Computed values

compound & symmetry & system & measured & method & remark & result \\
\hline
C2 Cl4 S2 & #14 & - & - & rVV10 & - & lowest optical phonon at the zone centre (negative if imaginary) 13.42 cm⁻¹ \\
MgZn5S2Se4 & Cm & -1% uniaxial strain along [001] & - & HSE06 & - & calculated band gap 2.77 eV \\
Mg5ZnS2Te4 & P3m1 & -1.2% biaxial strain in the (0001) plane & - & HSE06 & without LO-TO splitting & highest zone-center phonon frequency 377 cm-1 \\
As2 Co2 Hf1 Zr1 & #115 & - & - & revPBE0 & - & calculated smallest direct gap 2.553 eV \\
Te4 Ti1 Zr1 & #10 & under +1.8% shear between [010] and [100] & - & LDA & without LO-TO splitting & highest zone-center phonon frequency 254 cm-1 \\
Br5 Cl1 Cs2 Pu1 & #8 & - & - & r2SCAN & - & net magnetic moment 0.44 μB/atom \\
tetragonal scheelite BiVO4 & - & under biaxial strain of -1.5% in the (110) plane & - & HSE06 & - & calculated smallest direct gap 3.302 eV \\
Hf1 Mo1 Ni1 Si2 & #119 & - & - & HSE12 & - & density of states within about 0.2 eV of the Fermi level 0.351 states/eV per atom \\
Ag2 As1 O8 P1 Sr2 & #38 & uniaxial [010] strain of +1% & - & r2SCAN & - & volume 14.7 Å³/atom \\
Lu2Ir3Ga & R-3m & - & - & LDA & doubtful: it includes the strain energy of another functional's geometry & formation energy -0.86 eV/atom \\
As1 In1 O4 & #88 & - & - & PBEsol & - & elastic constant C33 169.8 GPa; elastic constant C44 36.50 GPa; Poisson's ratio (Hill average) 0.353; longitudinal speed of sound in a polycrystal 5.931 km/s; transverse speed of sound in a polycrystal 2.824 km/s; elastic Debye temperature 426.1 K \\
Cd1 Se1 Te4 Zn4 & #160 & - & - & r2SCAN & - & lowest optical phonon at the zone centre (negative if imaginary) 26.27 cm⁻¹; mean lattice thermal conductivity at 300 K 4.628 W/(m K); lattice thermal conductivity across the c axis at 300 K 5.163 W/(m K); mean lattice thermal conductivity at 300 K with a single isotope of each element 4.739 W/(m K) \\
Ba1 Mo1 O8 Sr1 W1 & #119 & - & - & WC & doubtful & hole mass (harmonic mean over directions) 2.485 m_e \\
BaGeO3 & R-3 & +1% biaxial strain in the (11-20) plane & - & PET-MAD-S 1.6 (machine-learned potential) & - & volume 14.3 Å³/atom \\
Br2 La2 P1 & #12 & - & - & HSE06+D3(BJ) & - & volume 29.9 Å³/atom \\
I4 Li2 Mg1 & #65 & using the Li2CdI4 cell parameters & - & PBEsol & - & calculated band gap 3.32 eV \\
As1 Cs1 Mg2 Na1 P1 & #44 & - & - & PBEsol+D3(BJ) & - & calculated band gap 1.03 eV \\
Ag1 Al4 Cu3 & #65 & - & - & PBEsol & - & bulk modulus 116 GPa \\
HfSiO4 & P21/m & - & HfSiO4 (I41/amd): Young's modulus 297 GPa (powder, nanoindentation) & PBEsol & - & shear modulus (Hill average) 72.28 GPa; Young's modulus (Hill average) 186.9 GPa; Poisson's ratio (Hill average) 0.293; longitudinal speed of sound in a polycrystal 5.889 km/s; transverse speed of sound in a polycrystal 3.187 km/s \\
Cd3 Mg1 S2 Te2 & #160 & - & - & r2SCAN & - & density 4.778 g/cm³; mean distance to the nearest neighbour 2.588 Å; lattice constant a 4.373 Å; lattice constant c 42.86 Å; mean distance from the Mg site to its 4 nearest neighbours 2.664 Å \\
Hf2 S1 Se5 Sn1 & #8 & uniaxial [010] strain of +1% & - & rVV10 & - & lowest optical phonon at the zone centre (negative if imaginary) 36.85 cm⁻¹ \\
As2 Se3 & #12 & under uniaxial strain of +3% in the [100] direction, other dimensions fixed & - & r2SCAN+D3(BJ) & - & energy relative to the unstrained cell 2.010 meV/atom; uniaxial stress, positive in tension 0.835 GPa \\
Al1 Co2 La2 & #71 & - & - & MACE-MPA-0 (machine-learned potential) & doubtful: it relaxed to a cell whose proportions differ from the given one's by over 8%; without LO-TO splitting & highest zone-center phonon frequency 271 cm-1 \\
Li1 Na1 Pb1 Se4 Zn1 & #7 & - & - & PET-OMat-S (machine-learned potential) & - & lowest optical phonon at the zone centre (negative if imaginary) 34.99 cm⁻¹ \\
O4 Y2 Zn1 & #227 & - & - & LDA & - & mean electronic relative permittivity 4.261; long-wavelength refractive index (mean over directions) 2.064; birefringence (extraordinary less ordinary index) 0.000 \\
C1 Mg1 N2 & #166 & under 12 GPa pressure & - & GLLB-SC & doubtful: the differences between the cells may be largely numerical noise or rounding & mean electron effective mass 1.10 m_e \\
Se3 Te1 W2 & #156 & ε_biax = +3% in the (0001) plane, all other strains zero & - & evGW0@r2SCAN & - & calculated band gap 0.84 eV \\
GeSi5 & Imm2 & +1% uniaxial strain along [001] & - & GFN1-xTB (tight binding) & - & volume 22.5 Å³/atom \\
Ag1 Au1 F6 & #148 & - & - & r2SCAN & doubtful: two programs disagree under PBEsol & volume 16.8 Å³/atom \\
N4 Ru1 Ta3 & #164 & - & - & optB88-vdW & - & volume 10.7 Å³/atom \\
Al3 As2 In2 Sb3 & #160 & under biaxial strain of -3% in the (0001) plane & - & r2SCAN & - & volume 27.8 Å³/atom \\
Ga2 Ge1 Te1 & #122 & - & - & optPBE-vdW & - & lowest optical phonon at the zone centre (negative if imaginary) 54.42 cm⁻¹ \\